Computed values

crystal & space group & case & functional & remark & result & measured \\
\hline
NaScHfTiO6 & F-43m & - & HSE06 & - & calculated minimum direct band gap 2.448 eV & - \\
InAlSb2 & P-4m2 & +1% uniaxial strain along [100], other dimensions held & PBE+D3(BJ) & without LO-TO splitting & maximum zone-center phonon frequency (no LO-TO splitting) 309 1/cm & - \\
ordered Sn$_{0.5}$Si$_{0.5}$O$_2$ & C2 & - & PW91 & doubtful: it includes the strain energy of another functional's geometry & heat of formation -2.03 eV atom⁻¹ & - \\
ZrGeO4 & P4/nbm & - & rigid-ion Morse (force field) & - & average volume per atom 10.4 Å³/atom & ZrGeO4 (I41/a): volume 10.41 Å³/atom (diffraction) \\
β-MoGe$_2$ & - & (001) in-plane biaxial strain of -0.5% & PBEsol & without LO-TO splitting & maximum zone-center phonon frequency (no LO-TO splitting) 268 1/cm & - \\
TaSi$_4$CGe$_4$ & R3m & - & PBEsol & - & heat of formation 0.41 eV atom⁻¹ & - \\
CoCu$_3$Al$_5$ & P2/m & - & PBE & - & DOS within ~0.2 eV of E$_F$ 0.438 states/eV per atom; degree of spin polarisation around E$_F$ -14.11 %; maximum local spin moment 0.618 μB & - \\
NbWMo$_2$ & Pm & (001) in-plane biaxial strain of -1% & PBEsol & - & average volume per atom 15.7 Å³/atom & - \\